Ba2HfZrO6 in Fm-3m by r2SCAN meta-GGA -> mass per unit volume 7.22 g/cm3, E_hull (compound itself excluded from the hull) 0 meV/atom, atomization energy per atom 6.94 eV atom⁻¹
(110) GeNb₄S₄ surface in I4/mcm, no. 140 by r2SCAN meta-GGA -> IP 5.57 eV
PbFe7(SO4)8(OH)7·H2O in P1 by r²SCAN+U+rVV10 -> formation energy from the elements -1.48 eV atom⁻¹
SrCa2Pb4S7 in I4/mmm by derived from a search for surface states (r²SCAN+rVV10) -> semilocal E_g(surface)/E_g(bulk) 99 %
molybdite (molybdenum trioxide) by HSE06 hybrid DFT -> calculated minimum direct band gap 4.28 eV; vs experiment: MoO3 (orthorhombic alpha-MoO3, Pnma): smallest direct gap = 3.2 eV (nanostructure, diffuse reflectance spectroscopy)
Nb₆Tc₇Al in R3̄, no. 148 by r2SCAN meta-GGA -> formation energy from the elements -0.44 eV atom⁻¹
BaTeSe in Cc, no. 9 by r²SCAN+rVV10 -> mass per unit volume 5.17 g/cm3, E_hull (compound itself excluded from the hull) 100 meV/atom, atomization energy per atom 3.97 eV atom⁻¹
(011̄) Ga₅Al₃GeO₁₄ surface in P1, no. 1 by r2SCAN meta-GGA -> specific surface energy 1.12 J/m²
CaZn(CO3)2 in Pmna by PBE0 -> volume per atom 12.2 Å3/atom
Ni₇Pt₂B₈ in C2/m, no. 12 by r2SCAN meta-GGA -> net spin moment 0.00 μ_B/atom
Si(SO₄)₂ in P2₁/c, no. 14, carriers: electrons by HSE06 hybrid DFT -> HSE06 conduction-band effective mass in the light-mass direction 0.48 m_e, m_e* (HSE06, heaviest direction) 0.95 m_e, assured m*_DOS,e (HSE06) 0.60 m_e, n-type Fermi surface complexity factor N_v*K* from HSE06 1, assured N_v*K* for electrons (HSE06) 1, minimum same-k energy spacing from the lowest conduction band to the next near the conduction band minimum in HSE06 1.45 eV
V₂Mo₂O₁₁ in C2, no. 5 by r²SCAN+rVV10 -> volume per atom 13.2 Å3/atom
W3TeF16 in P1, neutral W vacancy by r²SCAN+rVV10 -> vacancy-induced change in total magnetic moment 0.00 μB
ZnBeO₂ in Pmc2₁, no. 26 by r2SCAN meta-GGA -> self-trapping energy E_ST of a hole 0.21 eV, depth of the in-gap state of the self-trapped hole 0.83 eV
Al₃BC₃ in P3̄c1, no. 165 by r2SCAN meta-GGA -> volume per atom 11.4 Å3/atom
Hf7Mo9Si8 in Pm by r2SCAN meta-GGA -> volume per atom 16.2 Å3/atom